| compound | space group | experiment | method | volume [Å³/atom] |
|---|---|---|---|---|
| Ag2AuSnS4 | I-42m | - | DFT (r2SCAN) | 23.6 |
| Ac₂NCl₃ | Ibam | - | r2SCAN+rVV10 | 26.4 |
| CaYCo4Ge4 | P4/mmm | - | DFT (r2SCAN) | 15.9 |
| RaTcO3 | P63/mmc | - | DFT (r2SCAN) | 14.5 |
| YAu₂GaAl | P4/nmm | - | DFT (r2SCAN) | 19.5 |
| Hf₂CuAs₄ | P4̄m2 | - | DFT (r2SCAN) | 18.2 |
| Ba₂Mg₃Ga | R3̄m | - | DFT (r2SCAN) | 31.1 |
| SrCoAs2 | P4/nmm | - | DFT (r2SCAN) | 21.0 |
| Fr₂UTe₄ | I4/mmm | - | r2SCAN+rVV10 | 47.5 |
| UTe₂Br₂ | P1̄ | - | r2SCAN+rVV10 | 35.1 |
| HoPd2Ge | Pnma | - | DFT (r2SCAN) | 18.0 |
| Gd₂Sc₂Ge₂C | I4/mmm | - | DFT (r2SCAN) | 21.1 |
| Ti2V2Al | C2/m | - | DFT (r2SCAN) | 15.7 |
| CsLaO₂ | P6₃/mmc | - | DFT (r2SCAN) | 21.1 |
| Ti₃AuAl₂ | Cmmm | - | DFT (r2SCAN) | 16.4 |
| Rb8PaO6 | R-3 | - | r2SCAN+rVV10 | 29.9 |
| Mg₄TiTa₃N₈ | R3̄m | - | DFT (r2SCAN) | 10.2 |
| Sc₂CoAgGa₄ | Amm2 | - | DFT (r2SCAN) | 16.4 |
| C20H24CuN18O8 | P-1 | - | r2SCAN+rVV10 | 9.6 |
| Ti₃Al₅ | Cmmm | - | DFT (r2SCAN) | 15.9 |
| C4H3KN2O4 | C2/c | volume = 11.56 Å³/atom (125 K, diffraction) | r2SCAN+rVV10 | 11.1 |
| Pd2Ga3 | P-3m1 | - | DFT (r2SCAN) | 16.2 |
| SrLa2Y | R3m | - | DFT (r2SCAN) | 40.8 |
| LaPdAl₅ | P4/mmm | - | DFT (r2SCAN) | 19.6 |
| Sr₃As₂ | P3̄m1 | - | r2SCAN+rVV10 | 32.4 |
| HTeO₃ | Pna2₁ | - | r2SCAN+rVV10 | 11.4 |
| NaHg₂MnCl₈ | P1̄ | - | r2SCAN+U+rVV10 | 24.5 |
| Sc2RhAl3 | P63/mmc | - | DFT (r2SCAN) | 17.1 |
| BaPt₂Al | Pmmn | - | DFT (r2SCAN) | 23.8 |
| Ti₃V₃Au₂ | R32 | - | DFT (r2SCAN) | 15.6 |
| CsPu₂Cl₅ | Immm | - | r2SCAN+rVV10 | 28.9 |
| Sb₃SeCl₇ | Cm | - | r2SCAN+rVV10 | 31.0 |